First-principles data

Task: estimate the r²SCAN+U result for Fe2GeO5 [P1].
Answer: stabilisation energy of non-collinear magnetic order with respect to the lowest-energy collinear order 0.0 meV per magnetic atom, energy gain of noncollinear order at fixed geometry 0.0 meV per magnetic atom, energy lowering from the most stable planar or collinear to a non-coplanar spin structure 0.0 meV per magnetic atom, energy gain of the lowest magnetic state found (collinear or noncollinear) over the trial's own order 0.0 meV per magnetic atom, net moment per magnetic atom from an unconstrained noncollinear calculation 2.50 Bohr magnetons and magnetization allowing for noncollinear spins 0.72 T

Task: estimate the DFT-r2SCAN result for Ca2(OH)4·3H2O [C2, monoclinic].
Answer: volume 9 Å³/atom

Q: What does DFT-r2SCAN give for Mn2CaO4 [Fdd2, orthorhombic]?
A: The net magnetization is 0.0 μ_B/atom.

Task: estimate the r²SCAN+U result for MnTlO3 [C2/m, monoclinic].
Answer: ρ 6.43 g cm⁻³

Q: What does DFT-r2SCAN give for BeCoP [Pnma, orthorhombic]?
A: The heat of formation is -0.3 eV per atom.

Task: estimate the DFT-PBE result for magnesite (MgCO3) [R-3c].
Answer: volume 10 Å³/atom
When it is measured, the volume is 9.32 Å³/atom (diffraction).

Task: estimate the DFT-r2SCAN result for FeCrO4 [I-4].
Answer: ρ 2.45 g cm⁻³ and energy of cohesion 4.96 eV per atom

Task: estimate the DFT-PBE result for InPtDy [P-62m, hexagonal].
Answer: ρ 11.90 g cm⁻³, decomposition energy (negative if stable) -65 meV atom⁻¹ and density of states at the Fermi energy 0.84 per eV per atom

Task: estimate the HSE06+D3 result for BiLaS3 [Pnma, orthorhombic].
Answer: heat of formation -1.5 eV per atom

Q: What does DFT-HSE06 give for Hg2Cu3S2Cl3 [Imm2, orthorhombic]?
A: The calculated bandgap is 1.1 eV.

Task: estimate the DFT-r2SCAN result for AlGa4Cu3O12 [Cm, monoclinic].
Answer: highest magnetic moment on any atom 1.04 Bohr magnetons, saturation magnetization 0.00 T and energy change from FM to the most stable non-FM ordering -12 meV per magnetic atom

Task: estimate the DFT-PBE result for Fe2BaNaO6 [P4/mmm, tetragonal] (compare: mixture).
Answer: equilibrium volume V_0 (GGA-PBE) 11.41 Å³/atom, energy of formation calculated with the PBE functional -1.521 eV per atom and largest atom-resolved magnetic moment from GGA-PBE 2.53 Bohr magnetons